Calculated properties

* rhombohedral Br2FLa (space group R3m): SevenNet-0+D3(BJ) (machine-learned potential) volume 26 Å³ per atom
* tetragonal AlNb2 (space group I4/mmm), on the lattice of Nb2In: HISS computed band gap 0.0 eV [lab value: unstrained AlNb2 (phase not stated): band gap = 0 eV (metallic, no gap)]
* monoclinic CrF5 (space group C2/m), on the lattice of MoF5: rev-vdW-DF2 mean distance to the nearest neighbour 1.763 Å, mean distance from the Cr site to its 6 nearest neighbours 1.804 Å
* trigonal BiGaHK (space group P3m1): r2SCAN volume 26 Å³ per atom
* hexagonal Cl2ILi (space group P63/mmc): PBEsol+SOC computed smallest direct gap 0.589 eV
* monoclinic Ge3Hg3Se5Te (space group C2/m): r2SCAN formation energy -0.1 eV per atom
* tetragonal Al8Ir (space group I4/mmm), -1.5% biaxial strain in the (110) plane: r2SCAN strain normal to the (110) plane 1.087 %
* cubic antiperovskite Ca3GeO, at 4 GPa: r2SCAN volume 20 Å³ per atom [lab value: Ca3GeO (Pm-3m) at ambient pressure: volume = 21.14 Å³/atom (diffraction)]
* hexagonal AuBiSr (space group P63/mmc): vdW-DF3-opt2 volume 29 Å³ per atom [lab value: volume = 28.80 Å³/atom (diffraction)]
* BAl4N2P3 (space group I-4m2): MACE-MPA-0 (machine-learned potential) volume 14 Å³ per atom
* monoclinic O7Y5 (space group C2/m): r2SCAN density 5.642 g/cm³, mean distance to the nearest neighbour 2.271 Å, lattice constant a 11.00 Å, lattice constant b 3.252 Å, lattice constant c 9.521 Å, β of the conventional cell 105.9 °
* trigonal Fe2Ga2O5 (space group P-3m1), spins alternating (11-20) planes: r²SCAN-L density of states within about 0.4 eV of the Fermi level 0.339 states/eV per atom, largest spin moment on one atom 3.621 μB
* orthorhombic C2Hf2NNb (space group Imm2): PET-MAD-S 1.6 (machine-learned potential) lowest optical phonon at the zone centre (negative if imaginary) 124.4 cm⁻¹
* tetragonal ordered PbS0.25Se0.25Te0.5 (space group I4/mmm): PBEsol volume 30 Å³ per atom
* rhombohedral CdO3Sn (space group R32): PBEsol+D3(BJ) bulk modulus 155 GPa [lab value: CdO3Sn (phase not stated): bulk modulus = 185 GPa]
* trigonal HfSc3Zn8 (space group P3m1): r2SCAN density of states within about 0.4 eV of the Fermi level 0.753 states/eV per atom
* trigonal Fe2GeNi3 (space group P-3m1), at 3 GPa: PBEsol volume 11 Å³ per atom
* cubic F3Lu (space group Pm-3m): PBEsol density 4.960 g/cm³, mean distance to the nearest neighbour 2.133 Å, lattice constant a 4.266 Å, mean distance from the Lu site to its 6 nearest neighbours 2.133 Å [lab value: F3Lu (Pnma): density = 8.33 g/cm³]
* monoclinic Ga2Ti5 (space group C2/m): PET-OMat-S (machine-learned potential) formation energy -0.3 eV per atom
* orthorhombic SiSrZn (space group Pnma): MACE-MPA-0 (machine-learned potential) bulk modulus 50 GPa
* cubic AuF6Zr (space group Fm-3m): r2SCAN density of states within about 0.2 eV of the Fermi level 0.761 states/eV per atom
* hexagonal As2CuLaNaNi (space group P-6m2), -0.8% biaxial strain in the (0001) plane: HSE06 computed band gap 0.0 eV
* monoclinic Ag2F2SeSr2Te (space group Cm): PBEsol formation energy -2.0 eV per atom
* rhombohedral Ni7W6 (space group R-3m), +1% biaxial strain in the (0001) plane: r²SCAN-L computed band gap 0.0 eV